formula & symmetry & case & theory & remark & result & lab value \\
\hline
rhombohedral BaBiO$_3$ & R3, #146 & - & WC & - & computed largest spacing between adjacent energy levels near the Fermi level 1.766 eV; computed HOMO-LUMO gap 1.766 eV & - \\
CaH2O2 & P-3m1 & neutral H vacancy, 45-atom cell & HISS & doubtful & computed largest spacing between adjacent energy levels near the Fermi level 4.475 eV & - \\
paratellurite (TeO$_2$) & - & Ir substitutional on Te, substituted fraction x = 1/8 & LDA & - & computed largest spacing between adjacent energy levels near the Fermi level 1.422 eV & undoped TeO2 (α, P41212): optical gap 3.75 eV \\
monoclinic In$_2$Ga$_6$P$_7$As & Cm, #8 & - & PBE0 & - & computed largest spacing between adjacent energy levels near the Fermi level 2.481 eV; computed HOMO-LUMO gap 2.481 eV & - \\
Cd9SnSe8 & R3m & far pair & HSE06 & - & computed largest spacing between adjacent energy levels near the Fermi level 0.362 eV; computed HOMO-LUMO gap 0.362 eV; net magnetic moment of the simulation cell (spin only) 4 Bohr magnetons; maximum spin magnetic moment on a single atom 0.467 Bohr magnetons & - \\
zircon-type ScVO4 & I41/amd & La substituting for V, 12.5% La & HSE06 & - & computed largest spacing between adjacent energy levels near the Fermi level 3.183 eV; computed HOMO-LUMO gap 0.943 eV; net magnetic moment of the simulation cell (spin only) 0.000 Bohr magnetons; maximum spin magnetic moment on a single atom 0.000 Bohr magnetons & undoped ScVO4 (I41/amd): optical gap 3.49 eV (77 K, lowest band of the luminescence excitation spectrum) \\
monoclinic ordered ZnS$_{0.5}$Te$_{0.5}$ & Cm, #8 & - & HSE06 & - & computed largest spacing between adjacent energy levels near the Fermi level 1.151 eV; computed HOMO-LUMO gap 1.151 eV & ZnS0.5Te0.5 (alloy): band gap 2.36 eV \\
trigonal YLuN$_2$ & P$\bar{3}$m1, #164 & - & SCAN & - & computed largest spacing between adjacent energy levels near the Fermi level 0.376 eV; computed HOMO-LUMO gap 0.376 eV & - \\
monoclinic Ag$_2$FeGeSe$_4$ & Pm, #6 & - & HSE06 & - & computed largest spacing between adjacent energy levels near the Fermi level 1.363 eV; computed HOMO-LUMO gap 1.363 eV; maximum spin magnetic moment on a single atom 3.578 Bohr magnetons & - \\
tetragonal ThNAt & P4/nmm, #129 & - & rVV10 & - & computed largest spacing between adjacent energy levels near the Fermi level 2.444 eV; computed HOMO-LUMO gap 2.444 eV & - \\
Na2In2SiS6 & Cc & Se substituting for S (site 1 of 6), 1 in 24 & LDA & - & computed largest spacing between adjacent energy levels near the Fermi level 2.096 eV; computed HOMO-LUMO gap 2.096 eV & undoped Na2In2SiS6 (monoclinic, Cc): band gap 3.27 eV \\
orthorhombic CsFeF$_4$ & Pbcm, #57 & Rb substitutional on Cs, substituted fraction x = 1/4 & HSE06 & not the ground state & computed largest spacing between adjacent energy levels near the Fermi level 3.745 eV; computed HOMO-LUMO gap 3.745 eV; net magnetic moment of the simulation cell (spin only) 20 Bohr magnetons; maximum spin magnetic moment on a single atom 4.374 Bohr magnetons & - \\
triclinic MgMo$_3$S$_4$ & P$\bar{1}$, #2 & - & r²SCAN0+SOC & - & computed largest spacing between adjacent energy levels near the Fermi level 2.853 eV; computed HOMO-LUMO gap 2.853 eV & - \\
SrIn2O4 & Fd-3m & N substituting for O, 1 in 16 & SCAN+rVV10 & - & computed largest spacing between adjacent energy levels near the Fermi level 1.270 eV; computed HOMO-LUMO gap 1.270 eV & undoped SrIn2O4 (tunnel structure, Pnma): band gap 3.6 eV \\
orthorhombic K$_2$CuSb & Cmcm, #63 & Na substitutional on K, substituted fraction x = 1/16 & PBEsol & - & computed largest spacing between adjacent energy levels near the Fermi level 1.018 eV; computed HOMO-LUMO gap 1.018 eV & - \\
tetragonal In$_5$AlSb$_6$ & P$\bar{4}$m2, #115 & As substitutional on Sb (site 2 of 3), substituted fraction x = 1/24 & HSE06 & - & computed largest spacing between adjacent energy levels near the Fermi level 0.528 eV; computed HOMO-LUMO gap 0.528 eV & - \\